* NiGaAl (space group F-43m): r2SCAN+rVV10 volume 15 Å3/atom
* MgAu2SnSSe3 (space group Cm): hybrid DFT (HSE06) volume 26 Å3/atom
* Br6CrMg (space group No. 148): DFT (r2SCAN) volume 26 Å3/atom
* TiNbO4 (space group Cmmm): MACE-MPA-0 (machine-learned potential) volume 12 Å3/atom
* BaY2O2 (space group I4/mmm): DFT (LDA) volume 27 Å3/atom
* Heusler Fe2SnTi (space group No. 225): DFT-PBEsol volume 13 Å3/atom; vs observed: volume 13.96 Å³/atom (diffraction)
* AgBa2CCo (space group No. 123): MACE-MPA-0 (machine-learned potential) volume 26 Å3/atom
* CGe4Sn (space group No. 156): GAM volume 23 Å3/atom
* Al4S2Se3 (space group No. 12): r2SCAN-L volume 20 Å3/atom
* Na3O3Y (space group No. 221): r2SCAN0 volume 14 Å3/atom
* antifluorite dimagnesium carbide: PET-OMat-S (machine-learned potential) volume 14 Å3/atom
* CuNiTaW (space group No. 47): HSE12 volume 14 Å3/atom
* Si4Ta4Ti3Zr (space group No. 38): r2SCAN+SOC volume 17 Å3/atom
* AuTi2V (space group No. 131): DFT (r2SCAN) volume 16 Å3/atom
* PtSeTe (space group No. 164): rVV10 volume 24 Å3/atom
* zincblende magnesium selenide: DFT (r2SCAN) volume 26 Å3/atom